Bi3SbTe6 in Cm, sheet, 1 layer by r²SCAN+D4 => calculated energy band gap 1.2 eV
KRbAgAlF6 in F-43m, #216, V_K^{0}, 40-atom cell by DFT-PBEsol => average displacement of first-nearest-neighbor atoms away from the defect site 0.123 Å, maximum host-atom displacement Δr_max 0.131 Å
PtTe in P63/mmc, #194, (10-10) slab, 7.3 Å film by DFT-PBE => E_vac − EF 4.5 eV
platinum dialuminide in I4/mcm, #140, (100) slab, 15.2 Å film by DFT-PBE => average nearest-neighbor distance ⟨dNN⟩ 2.594 Å, slab thickness between the outermost nuclei 13.51 Å, shortest nearest-neighbor distance 2.529 Å
Ba2YCu3O8 in P4/mmm, #123, V_Cu^{0} (6-fold site), 28-atom cell, from the pure elements by DFT-r2SCAN => formation energy 5.1 eV
Zr3N2 in R-3c, #167, C_N, 1 in 12 by DFT-PBEsol => energy of substitution 2.3 eV
MoSeTe in P63mc, #186 by DFT-r2SCAN (remark: doubtful: it includes the strain energy of another functional's geometry) => E_form -0.5 eV/atom
In5PAs4 in R3m, #160, (11-20) slab, 8.6 Å film by rev-vdW-DF2 => ionization energy 5.1 eV
WMoS2Se2 in Cm, sheet, 1 layer by PET-OMat-S+D3(BJ) (machine-learned potential) => E_form -0.7 eV/atom
Sr4H4Br3Cl in I4mm by PET-OMat-S (machine-learned potential) => volume per atom 22 A^3/atom
Pb2Sn2S3Se in R3m, As substituting for S (next to 6 Sn), 1 in 12 by DFT-r2SCAN => calculated HOMO-LUMO energy gap ΔEHL 0.000 eV
YSc5N6 in C2/m, (100) surface, 6.9 Å film by DFT-PBE => average nearest-neighbor distance ⟨dNN⟩ 2.264 Å, slab thickness between the outermost nuclei 4.637 Å, shortest nearest-neighbor distance 2.244 Å
tetragonal zinc(II) fluoride, (110) slab, 10.0 Å film by DFT-PBE => electron affinity χ 4.9 eV
TiTaO4 in Cmmm, #65, (010) slab, 13.5 Å film by SevenNet-l3i5 (machine-learned potential) => surface energy per unit area 0.5 J m⁻²
Pb3S2Se in C2/m by PET-MAD-S 1.6 (machine-learned potential) => volume per atom 28 A^3/atom
normal spinel Mg2SnO4 in Fd-3m by DFT-PBE => volume per atom 12 A^3/atom
fergusonite YNbO4 in C2/c, neutral Y-on-Nb antisite, 24-atom cell by DFT-PBEsol => calculated largest Eg near the Fermi energy 3.261 eV, calculated HOMO-LUMO energy gap ΔEHL 0.109 eV; vs expt.: undoped YNbO4 (monoclinic fergusonite, C2/c): band gap = 4.55 eV (powder, UV-vis diffuse reflectance)
CdZnAl2Ga2O8 in C2/m, #12 by DFT-PBE => electron effective mass m* 0.26 m_e
BaBiO2Cl in Cmcm, #63, (100) slab, 8.7 Å film by DFT (LDA) => surface energy per unit area 1.1 J m⁻²
titanium disilicide, (001) surface slab, about 8 Å thick by DFT-r2SCAN => E_vac − EF 3.7 eV
Ca3AsBr3 in Pm-3m, #221 by DFT-r2SCAN => E_form -2.1 eV/atom
zinc monosulfide in Cm, #8, V_S^{0} (site 4 of 5), 30-atom cell by HSE06@PBE => calculated largest Eg near the Fermi energy 2.724 eV, calculated HOMO-LUMO energy gap ΔEHL 2.724 eV; vs expt.: undoped ZnS (β, F-43m): band gap = 3.6 eV (0 K)
GeSi3O8 in C2, #5 by DFT-PBEsol => volume per atom 15 A^3/atom
GaAlN2 in P3m1, #156, C_N (site 5 of 8), 12.5% C by DFT-HSE06 => calculated largest Eg near the Fermi energy 1.311 eV, calculated HOMO-LUMO energy gap ΔEHL 0.000 eV
IrO2 in Pa-3 by DFT-PBE (remark: doubtful) => density of states N(E) averaged over approximately EF ± 0.4 eV 0.607 states/eV per atom
L10 PdPt in P4/mmm by DFT-PBEsol => density of states N(E) averaged over approximately EF ± 0.2 eV 1.854 states/eV per atom, average Fermi velocity 3.343 10⁵ m/s
Mg2Zn6S6SeTe in Cm by SevenNet-l3i5+D3(BJ) (machine-learned potential) => E_form -0.9 eV/atom
MoCoNiCu in I-4m2, #119 by PET-OMat-S (machine-learned potential) => E_form 0.1 eV/atom
NbVO5 in Cm, #8, (010) slab, 5.5 Å film by PBE0+D3(BJ)-ATM => calculated energy band gap 4.1 eV
Al2Cu in P-3m1, Ag substituting for Cu, under +2% of biaxial strain in the (0001) plane ({111} on the underlying cubic axes), 1 in 9 by DFT-PBEsol => density of states N(E) averaged over approximately EF ± 0.4 eV 0.297 states/eV per atom
Al2ScInN4 in R3m, #160 by DFT-PBEsol => lattice parameter along the a axis 3.057 Å, unit cell dimension c 29.98 Å
Mg2CdZnO4 in P1, #1, V_Zn^{0} (site 1 of 2), 32-atom cell by DFT-PBE => average displacement of first-nearest-neighbor atoms away from the defect site 0.230 Å, maximum host-atom displacement Δr_max 0.332 Å